DFT results

Compound	Space group	Case	Method	Result	experiment
HgCdSBr	Cmmm	-	DFT (LDA)	volume 25.2 Å³/atom	-
tetragonal rutile SnO₂	-	-	HSEsol	elastic stiffness constant C33 473 GPa; elastic stiffness constant C44 105 GPa; elastic stiffness constant C66 216 GPa	C33 = 449.6 GPa (single crystal), C44 = 103.7 GPa (single crystal), C66 = 207.4 GPa (single crystal)
KTP-type RbTiO(PO₄)	-	-	MS2	elastic stiffness constant C33 174 GPa; elastic stiffness constant C44 57.4 GPa; elastic stiffness constant C66 47.3 GPa	-
Be4B	P4/nmm	-	revPBE+D3	bulk modulus B_0 155 GPa	bulk modulus = 123 GPa (298 K, adiabatic)
Hg₂SO₄	P2/c	-	BLYP	ΔE_f -0.80 eV atom⁻¹	formation enthalpy = -740 kJ/mol (298.15 K, CODATA evaluation of measurements)
TlTiO(PO₄)	Pna2₁	-	revPBE	static dielectric constant ε_0 24.8	-
BaGa₄Se₇	Pc	based on the r²SCAN-rVV10 crystal structure	DD-r2SCANH with spin-orbit coupling	theoretical minimum vertical gap between the valence and conduction bands 2.93 eV	band gap = 2.73 eV
tetradymite-type Sb₂Te₂Se	-	-	AM05	v_L 2.66 km/s; transverse sound speed c_T 1.62 km/s; Debye temperature 160 K	-